First-principles data

compound & symmetry & system & method & result & lab value \\
\hline
Sc2InN3 & I4/mmm & -2.4% axial strain in the [001] direction & PBEsol & a 3.217 angstrom; c 13.34 angstrom; mass per unit volume 5.938 g/cm³; mean nearest-neighbor separation 2.186 angstrom; d_min(Sc–first shell) 2.151 angstrom; distance from scandium to the furthest atom in its first coordination sphere 2.275 angstrom & - \\
lithium zirconium nitride (Li2ZrN2) & P-3m1 & +1% axial strain in the [11-20] direction & PBEsol & a 3.263 angstrom; c 5.407 angstrom; mass per unit volume 4.409 g/cm³; mean nearest-neighbor separation 2.100 angstrom; d_min(N–first shell) 2.067 angstrom; distance from nitrogen to the furthest atom in its first coordination sphere 2.243 angstrom & unstrained Li2ZrN2 (P-3m1): a = 3.285, c = 5.461 Å (powder diffraction) \\
2H-LiNbS2 & P63/mmc & pressure: 3 GPa & PBEsol & a 3.301 angstrom; c 12.60 angstrom; mass per unit volume 4.580 g/cm³; mean nearest-neighbor separation 2.469 angstrom; d_min(Nb–first shell) 2.466 angstrom; distance from niobium to the furthest atom in its first coordination sphere 2.466 angstrom & LiNbS2 (P63/mmc) at ambient pressure: a = 3.331, c = 12.9 Å \\
Cs2AgBiBr6 & Fm-3m & at 6 GPa & r²SCAN & a 10.77 angstrom; mass per unit volume 5.655 g/cm³; mean nearest-neighbor separation 2.880 angstrom; d_min(Br–first shell) 2.634 angstrom; distance from bromine to the furthest atom in its first coordination sphere 2.748 angstrom; change in cell volume -14.48 % & Cs2AgBiBr6 (Fm-3m) at ambient pressure: a = 11.271 Å \\